Computed values

According to r2SCAN meta-GGA, CaCo2B2 (calcium cobalt boride) (space group I4/mmm, No. 139) has a formation energy per atom of -0.35 eV atom⁻¹.

Experimentally, Bi4Si3O12 (I-43d) has an optical gap of 4.35 eV (single crystal, transmission cut-off wavelength). According to HSE06 hybrid DFT, Bi4Si3O12 (space group I-43d) has a calculated min. direct gap of 5.40 eV.

At the band alignment in G0W0 (on r2SCAN's bands) level, the double perovskite calcium orthotellurate(10-2) surface (remark: about 1.8 eV more on a face of like energy) shows an IP (G0W0) of 6.45 eV and an EA (G0W0) of 0.04 eV.

At the the study of a defect in DD-RSH-CAM (with r2SCAN's lattice and size correction) level, a Be interstitial in ZnMg2SeS2 (space group Cmc21, No. 36) shows a depth of the defect donor level below the conduction band edge (DD-RSH-CAM functional) of 1.27 eV and a distance of the deepest charge transition level from the closer band edge, calculated with DD-RSH-CAM of 1.48 eV.

According to r2SCAN meta-GGA, a neutral La vacancy in LaAgSi2 (lanthanum silver silicide) (space group Cmcm, No. 63) has a change in net spin moment caused by a single vacancy of 0.00 Bohr magnetons.

At the r2SCAN meta-GGA level, Sc5Si4 (scandium silicide) (space group Cmce, No. 64) shows a magnetic moment of 0.00 μB per atom.

Measurements on MgSiAs2 (I-42d) find a band gap of 1.83 eV. At the G0W0 with spin-orbit coupling level, chalcopyrite magnesium silicon arsenide shows a calculated electronic band gap of 2.05 eV.

Experimentally, TaSe2 (P63/mmc) has a band gap of 0 eV (a metal, no gap). At the vdW-DF3-opt2 level, 2H-tantalum diselenide (space group P63/mmc, No. 194) shows a calculated electronic band gap of 0.00 eV.

According to r2SCAN meta-GGA, the SnGeNb2P6O24(01-12) surface (space group R3, No. 146) (remark: may be polar) has an E_surf of 1.03 J m-2.

According to r2SCAN meta-GGA, intermetallic CaTi3Bi4 (space group Fmmm, No. 69) has a mass per unit volume of 8.68 g/cm^3, an energy above the convex hull of competing phases of -51 meV atom⁻¹, a cohesion energy of 3.61 eV atom⁻¹ and a total DOS at the Fermi energy of 0.34 per eV per atom.

According to RPBE, intermetallic SmMgPd (space group P-62m, No. 189) (remark: −1.03 eV on another face) has an E_ads of CO (RPBE) of -1.71 eV.

According to r2SCAN, against HSE06's band edges, a Mg interstitial in Ca4GeN4 (space group P21/c, No. 14) has a depth of the deepest CTL from the closest band edge of 0.53 eV.

At the r2SCAN meta-GGA level, TiGeO4 (space group Cmmm, No. 65) shows a mass per unit volume of 5.17 g/cm^3, an energy above the convex hull of competing phases of 15 meV atom⁻¹ and a cohesion energy of 5.88 eV atom⁻¹.

At the r2SCAN+rVV10 level, TiSn15Te16 (titanium tin telluride) (space group Im-3m, No. 229) shows a volume of 31.3 Å^3/atom.

At the r2SCAN meta-GGA level, Hf4Zr3N8 (hafnium zirconium nitride) (space group C2/m, No. 12) shows a magnetic moment of 0.00 μB per atom.

At the r2SCAN+rVV10 level, Cd2HgTe2Se (space group Cm, No. 8) shows a shear modulus of 14 GPa and a modulus of elasticity of 37 GPa.

At the r2SCANh level, MnSn7O16 (space group R-3) shows a volume of 10.6 Å^3/atom.

At the r2SCAN+rVV10 level, the Sc4SbS3(10-13) surface (space group P63/mmc, No. 194) shows an E_surf of 1.12 J m-2.

When ZnGeAs2 (I-42d) is measured, the band gap is 1.15 eV (chalcopyrite, at Γ). According to HSE06 hybrid DFT, chalcopyrite zinc germanium arsenide (space group I-42d, No. 122) has a calculated electronic band gap of 1.04 eV.

According to r2SCAN meta-GGA, Bi7FeGa16S32 (bismuth iron gallium sulfide) (space group I4, No. 79) has a formation energy per atom of -0.69 eV atom⁻¹.

According to HSE06 hybrid DFT, MgTa2N4 (magnesium tantalum nitride) (space group Cmcm, No. 63) has a magnetic moment of 0.00 μB per atom.

At the r2SCAN meta-GGA level, Ga15Ti20Ge25F (space group C2, No. 5) (treated as non-magnetic) shows a formation energy per atom of -0.45 eV atom⁻¹.

In the lab, YbAl2Ge2 (P-3m1) shows a volume of 21.34 Å³/atom (293 K, diffraction). At the r2SCAN meta-GGA level, YbAl2Ge2 (ytterbium aluminum germanide) (space group P-3m1, No. 164) shows a volume of 20.8 Å^3/atom.

At the r2SCAN meta-GGA level, the B32 GaLi(110) surface shows a NH3 adsorption energy ΔE_ads in the molecular state from r2SCAN of -0.72 eV.

According to an optimally tuned hybrid (PBE-based, with a spin-orbit correction), ZrSeS2 (space group P21/m, No. 11) has a calculated E_g^dir − E_g (optimally tuned hybrid) of 0.07 eV.

According to r2SCAN meta-GGA, Sc4Se3S2 (space group C2/m, No. 12) has a shear modulus of 45 GPa and a modulus of elasticity of 109 GPa.

At the r2SCAN meta-GGA level, the D03 trimanganese silicide(110) surface shows a H adsorption energy (r2SCAN) of -0.96 eV, a S adsorption energy (r2SCAN) of -2.91 eV and an E_ads(H) − E_ads(S) (r2SCAN) of 1.95 eV.

At the r2SCAN+rVV10, against HSE06's band edges level, Ag on the Al site in In7AlAs8 (indium aluminum arsenide) (space group F-43m, No. 216) shows an acceptor charge transition level referenced to the VBM of 0.11 eV and a depth of the deepest CTL from the closest band edge of 0.22 eV.

At the r2SCAN meta-GGA level, intermetallic UCoNi (space group Imma, No. 74) shows a magnetic moment of 0.00 μB per atom.

According to DFT (PBEsol), CaPdSi (calcium palladium silicide) (space group P21/c, No. 14) (compare: mixture) has a V_0 (PBEsol) of 19.03 Å^3/atom and an E_form at the PBEsol level of -0.821 eV atom⁻¹.

According to an optimally tuned hybrid (PBE-based), chalcopyrite MgSiP2 (space group I-42d) has a calculated E_g^dir − E_g (optimally tuned hybrid) of 0.00 eV, an optimally tuned short-range exact-exchange fraction of 25.4 % and a second central moment of the Wannier function used in the tuning procedure of 2.95 Å².

According to r2SCAN+rVV10, La2InO2 (lanthanum indium oxide) (space group I4/mmm, No. 139) has a volume of 23.4 Å^3/atom.